Computed values

Q: What does SCAN+rVV10 give for Cd6Te5Se in Cm (remark: doubtful: it includes the strain energy of another functional's geometry)?
A: The mixing energy relative to CdSe and CdTe in the R3m structure is 8.193 meV atom⁻¹.

Task: estimate the DFT (r2SCAN) result for Hf2S in P6_3/mmc (+1.5% biaxial strain in the (0001) plane).
Answer: V/N 19.8 A^3/atom

Q: What does AM05 give for Y3Mg in Pm-3m (on the lattice of Y3Al)?
A: The mean density of states in a window of roughly ±0.2 eV centred on E_F is 1.464 states/eV per atom and the mean carrier speed at the Fermi energy is 2.418 10⁵ m/s.

Q: What does MEAM (force field) give for Mn4Co3Ni in P4/mmm?
A: The lowest optical phonon frequency at Γ (imaginary shown as negative) is 97.84 cm-1.

Task: estimate the WC+SOC result for VPd in P4/mmm.
Answer: mean density of states in a window of roughly ±0.2 eV centred on E_F 0.952 states/eV per atom and mean carrier speed at the Fermi energy 3.817 10⁵ m/s

Task: estimate the AM05 result for Ta2AlC in R3m (on the lattice of Ta2InC).
Answer: mean density of states in a window of roughly ±0.2 eV centred on E_F 0.378 states/eV per atom and mean carrier speed at the Fermi energy 5.171 10⁵ m/s

Q: What does hybrid DFT (HSE06) give for Cu3VS3Se in R3m (-0.75% uniaxial strain along [11-20])?
A: The computed E_g is 1.93 eV.

Task: estimate the hybrid DFT (HSE06) result for In2GeS in R-3m.
Answer: V/N 22.6 A^3/atom

Task: estimate the hybrid DFT (HSE06) result for ScPdCuGe2 in I-4m2.
Answer: mean density of states in a window of roughly ±0.2 eV centred on E_F 0.277 states/eV per atom

Experiment gives unstrained BeTe (F-43m) a refractive index of 2.65 (at 589 nm).
Q: What does HSE06+BSE give for B3 BeTe (+1.12% shear strain between [110] and [001])?
A: The n(589 nm) with excitonic effects is 2.999.

Q: What does DFT (LDA) give for GaAlBSb3 in Imm2?
A: The compression modulus is 68 GPa.

Q: What does DFT (PBEsol) give for Ti2Te in P6_3/mmc?
A: The lowest optical phonon frequency at Γ (imaginary shown as negative) is 74.77 cm-1.

Q: What does DFT (LDA) give for CsHgInI6 in P312?
A: The compression modulus is 13 GPa.

Task: estimate the DFT (r2SCAN) result for CsLi2Cl3 in Immm.
Answer: highest Γ-point phonon frequency of the simulation cell 357.9 cm-1

In experiments on ZrOS (P213), the volume is 15.40 Å³/atom (diffraction).
Q: What does DFT (LDA) give for tetragonal ZrOS?
A: The V/N is 13.1 A^3/atom.

Q: What does SevenNet-0 (machine-learned potential) give for Ge5Si2C in P3m1 (+1.5% uniaxial strain along [11-20])?
A: The strain energy is 0.774 meV atom⁻¹ and the uniaxial stress (tension positive) is 0.883 GPa.

Task: estimate the PET-OMAD-S (machine-learned potential) result for SnSi3 in P-6m2.
Answer: V/N 23.2 A^3/atom

Task: estimate the DFT (PBEsol) result for Ti3NbAl4 in C2/m.
Answer: Θ_D (elastic) 531.4 K

Q: What does r2SCAN+D3(BJ) give for Sn4ZrS9Te in P3m1 (remark: doubtful: two programs disagree under rVV10)?
A: The c lattice constant is 30.12 Å.

Q: What does DFT (PBEsol) give for KNa2CdH5 in Immm (on the lattice of KNa2MgH5)?
A: The ε(0) is 15.2.

Q: What does SevenNet-0 (machine-learned potential) give for Pd3Cu5 in Cmmm (+0.8% uniaxial strain along [001])?
A: The lowest optical phonon frequency at Γ (imaginary shown as negative) is 63.30 cm-1.

Q: What does hybrid DFT (HSE06) give for HfW3C2As2 in P3m1 (on the lattice of HfTa3C2As2)?
A: The computed E_g is 0.00 eV.

Task: estimate the DFT (PBEsol) result for CoNiAgIr in Pmm2 (+1% uniaxial strain along [010]).
Answer: total magnetic moment per atom 0.65 μ_B/atom

Q: What does DFT (r2SCAN) give for Ba2V3O9 in P2_1 (+0.75% uniaxial strain along [001])?
A: The lowest optical phonon frequency at Γ (imaginary shown as negative) is 47.27 cm-1.